DFT results

As measured, C2H5F6N2Sb (P21/c) has a volume of 11.39 Å³/atom (143 K, diffraction). DFT (LDA) gives C2H5F6N2Sb (space group P21/c) a volume per atom of 10.0 Å^3/atom.
DFT-HSE06 predicts that Cu2ZnSiS2Se2 (space group Fmm2) (at 8 GPa) has a volume per atom of 18.1 Å^3/atom.
As measured, Se (P21/c) has a volume of 29.25 Å³/atom (150 K, diffraction). HSE06+D3(BJ) gives Se (space group Cmme) a volume per atom of 27.5 Å^3/atom.
MACE-MPA-0 (machine-learned potential) predicts that O4 Si1 Ti1 (space group Cmmm) has a volume per atom of 9.3 Å^3/atom.
PET-OMat-S (machine-learned potential) predicts that Co2 Ni3 Pt2 (space group R-3m) has a volume per atom of 12.5 Å^3/atom.
DFT-r2SCAN gives Bi1 K1 Mg1 (space group P4/nmm) a volume per atom of 33.6 Å^3/atom.
BEEF-vdW gives Ag1 Al1 Mg2 Te4 (space group I-42m) (-0.5% biaxial strain parallel to (100)) a volume per atom of 33.4 Å^3/atom.
In experiments on Mg1 S1 (Fm-3m), the volume is 17.61 Å³/atom (diffraction). DFT-r2SCAN gives Mg1 S1 (space group P3m1) a volume per atom of 22.6 Å^3/atom.
Experiment gives unstrained Sn3 U1 (Pm-3m) a volume of 24.49 Å³/atom (diffraction). DFT (LDA) gives Sn3 U1 (space group P4/mmm) (+4.5% biaxial strain parallel to (110)) a volume per atom of 24.5 Å^3/atom.
rVV10 gives C6N4 (space group P21/c) a volume per atom of 14.9 Å^3/atom.
HISS gives MoAg7 (space group I4/mmm) (remark: not the ground state) a volume per atom of 18.3 Å^3/atom.
DFT-PBEsol gives Ca1 O6 Sr1 Ti2 (space group I-42m) a volume per atom of 11.4 Å^3/atom.